compound  space group  case  method  remark  result  measured
iron  I4/mmm  (110) plane strained biaxially by -3.6%  PET-OMat-S (machine-learned potential)  doubtful: it relaxed to a cell whose proportions differ from the given one's by over 8%  ω_max(Γ) of the simulation cell 304.1 1/cm; E_strain 25.32 meV per atom; mean in-plane stress (negative in compression) -13.03 GPa  -
ordered LaScSn0.5Si0.5  I4mm  (001) plane strained biaxially by +0.5%  DFT (PBEsol)  -  a 4.420 Å; c-axis lattice parameter 16.26 Å; ρ 5.379 g/cm3; average nearest-neighbor distance ⟨dNN⟩ 3.016 Å; shortest Sn–X distance (X in the first shell) 3.048 Å; maximum first-shell Sn–neighbour separation r_max 3.360 Å  -
In2 O5 P1  P-1  (001) plane strained biaxially by -1.5%  DFT (PBEsol)  -  cell volume per atom 12.3 Å^3/atom  unstrained In2 O5 P1 (P-1): volume = 12.28 Å³/atom (diffraction)
ordered Ge0.75Si0.25  Cm  (001) plane strained biaxially by +3%  GFN1-xTB (tight binding)  -  E_strain 15.81 meV per atom; mean in-plane stress (negative in compression) 3.386 GPa  -